DFT results

GaAl2PAs2 [I-4m2], +3% biaxial strain in the (001) plane / GW (G₀W₀@PBE) / computed bandgap: 1.63 eV
LiInPI [R3m], at 1 GPa / PBEsol / mean atomic volume: 23.6 Å³/atom
Mn2Ag4GaSi [R-3m] / LDA / computed bandgap: 0.00 eV
baddeleyite-type TaNO, -4.5% biaxial strain in the (001) plane, other dimensions held / PBEsol / computed direct band gap: 2.028 eV [lab value: unstrained TaNO (P21/c): smallest direct gap = 2.67 eV (powder, optical)]
WS3 [P6/mmm] / PBE / density of states N(E) averaged over approximately EF ± 0.4 eV: 0.558 states/eV per atom / GH: 39.36 GPa / aggregate Young's modulus Y (VRH): 99.99 GPa / C11: 151.7 GPa / C12: 36.00 GPa / C13: 19.33 GPa
zinc blende HgTe / PBE / bulk modulus B: 35 GPa [lab value: bulk modulus = 47.59 GPa]
Pb6O [P-31c], -2% biaxial strain in the (0001) plane / PBEsol (remark: doubtful) / energy relative to the unstrained structure: 3.909 meV atom⁻¹
Sr2MnO3Cl [P4/nmm], spins alternating (100) planes / rSCAN (remark: doubtful) / density of states N(E) averaged over approximately EF ± 0.4 eV: 0.145 states/eV per atom
Li2CaSiO4 [P3_121] / PBEsol / crystal density: 2.857 g/cc / avg. NN distance rNN: 1.801 Å / lattice constant a: 4.932 Å / c: 12.09 Å / mean bond length between the Ca site and its 10 nearest neighbours: 2.583 Å
Al2NP [R3m], +3.38% shear strain between [0001] and [1-100] / MACE-MPA-0+D3(BJ) (machine-learned potential) / lowest optical phonon frequency at Γ (imaginary shown as negative): 149.1 cm^-1
ordered PbS0.5Se0.5 [R-3m] / LDA / computed bandgap: 0.33 eV [lab value: PbS0.5Se0.5 (alloy, Fm-3m): band gap = 0.33 eV (300 K)]
PtAg3Sn4 [P2/m] / r²SCAN+rVV10 (remark: doubtful: it includes the strain energy of another functional's geometry) / heat of formation: -0.11 eV/atom
InBAlN3 [P3m1] / PBEsol / conduction-band effective mass: 0.21 m0
WRe2 [Fmmm] / PET-OMat-S (machine-learned potential) / mean atomic volume: 15.5 Å³/atom
Ta5Pt3Si8 [Pm] / PBEsol / density of states N(E) averaged over approximately EF ± 0.4 eV: 0.384 states/eV per atom
GaPO4 [C222_1], -1.6% uniaxial strain along [010] / PBEsol / longest P bond length in the first coordination shell: 1.543 Å / ⟨ε⊥⟩: 0.348 %
TaMnNiAl [F-43m], on the lattice of TaMnIrAl / r²SCAN / density of states N(E) averaged over approximately EF ± 0.2 eV: 0.495 states/eV per atom / Fermi velocity averaged over the Fermi surface: 3.037 10⁵ m/s / spin polarization around the Fermi energy: 58.70 % / largest on-site spin moment: 0.540 μ_B
KLiTa2O6 [R32] / r²SCAN / mean atomic volume: 12.0 Å³/atom
Fe2Co2BC [Pm], +3% uniaxial strain along [100] / PBEsol / density of states N(E) averaged over approximately EF ± 0.2 eV: 0.874 states/eV per atom / spin polarization around the Fermi energy: -54.93 % / largest on-site spin moment: 1.681 μ_B / energy relative to the unstrained structure: 4.003 meV atom⁻¹ / axial stress under uniaxial loading (tensile positive): 4.559 GPa
ZrSiS [P4/nmm], +1.6% biaxial strain in the (110) plane / PW91 / energy relative to the unstrained structure: 7.373 meV atom⁻¹ / average in-plane stress (tensile positive): 4.174 GPa
BiSbSe3, sheet, +1.2% biaxial strain in its plane / LDA (remark: doubtful) / electron affinity χ: 5.46 eV
Ti2CrN3 [P-3m1], on the lattice of Ti2MoN3 / AM05 / net spin moment: 0.38 μB per atom
SiO2 [I41/amd], +4.5% biaxial strain in the (100) plane / PBEsol (remark: without LO-TO splitting) / highest Γ-point phonon frequency: 967 cm^-1 [lab value: unstrained SiO2 (P42/mnm): highest zone-centre phonon = 966.2 cm⁻¹ (Raman)]
HfV3S4O4 [Cmmm] / PBE / net spin moment: 0.25 μB per atom
SnGeSi10 [Cm], -2% biaxial strain in the (100) plane / GLLB-SC (remark: doubtful) / conduction-band effective mass: 0.32 m0
ordered Ge0.5Sn0.5VC [P3m1] / rev-vdW-DF2 / density of states N(E) averaged over approximately EF ± 0.2 eV: 0.780 states/eV per atom
CrFeB4 [P-6m2] / PBEsol / mean atomic volume: 7.7 Å³/atom
ordered In0.5Ga0.5Sb [P3m1], +2% uniaxial strain along [1-100] / PBE / lattice constant a: 4.593 Å / c: 7.457 Å / crystal density: 5.288 g/cc / avg. NN distance rNN: 2.749 Å / shortest In nearest-neighbour distance: 2.829 Å / longest In bond length in the first coordination shell: 2.875 Å
Mn2ZrTiO6 [R3], +1.5% biaxial strain in the (0001) plane, other dimensions held / LDA / computed direct band gap: 1.141 eV
PbO, sheet, +6% uniaxial strain in its plane, at right angles to a shortest lattice vector / PBE / energy relative to the unstrained structure: 0.487 meV atom⁻¹ / uniaxial stress as force per unit width (positive for tension): 0.160 N/m
ordered GeS0.25Se0.75 [Pm], -1% biaxial strain in the (001) plane / LDA (remark: doubtful) / harmonic mean of the directional hole effective masses: 0.298 m0
Ge2ZrNbO6 [P4/mmm] / PBE / crystal density: 5.221 g/cc / avg. NN distance rNN: 2.174 Å / lattice constant a: 4.079 Å / c: 8.132 Å / mean bond length between the Nb site and its 6 nearest neighbours: 2.015 Å